DFT results

With HSE06, we obtain for PbTi2SnO6 in R3m, rhombohedral a volume of 13 Å³/atom.
Calculations on Ti5Al2 in C2/m, monoclinic (under an applied pressure of 6 GPa) with PET-OMAD-S (machine-learned potential) yield a volume of 15 Å³/atom.
Calculations on Na4ZnAs2 in R-3m, rhombohedral (biaxial ε_∥ = -1.6%, (0001) plane) with r²SCAN yield a volume of 26 Å³/atom.
Calculations on AlTe in I4/mcm, tetragonal with LDA yield a volume of 26 Å³/atom.
Calculations on Pb3Sn2SeTe4 in R-3m, rhombohedral (biaxial ε_∥ = +0.8%, (11-20) plane) with GGA-PBEsol yield a volume of 32 Å³/atom.
In experiments on unstrained P3N5 (Imm2), the volume is 9.25 Å³/atom (diffraction). With GGA-PBEsol, we obtain for gamma-P3N5 in Imm2, orthorhombic (ε_[100] = -3%, uniaxial) a volume of 9 Å³/atom.
With SevenNet-0 (machine-learned potential), we obtain for BaSbAs in P21/m a volume of 33 Å³/atom.
With WC, we obtain for Mg3ZnO4 in P-6m2 a volume of 11 Å³/atom.
Calculations on CaPbHf2O6 in Imm2 with GGA-PBEsol yield a volume of 13 Å³/atom.
In the lab, unstrained Ba2LaRuO6 (P-1) shows a volume of 15.59 Å³/atom (diffraction). Calculations on Ba2LaRuO6 in R-3 (+1.5% biaxial strain in the (0001) plane) with HSE06 (remark: not the ground state) yield a volume of 16 Å³/atom.
Calculations on CoPt3Si8 in Pm-3m with GGA-PBEsol yield a volume of 15 Å³/atom.
Calculations on GaAlBP3 in P3m1, trigonal (under an applied pressure of 4 GPa) with rSCAN yield a volume of 17 Å³/atom.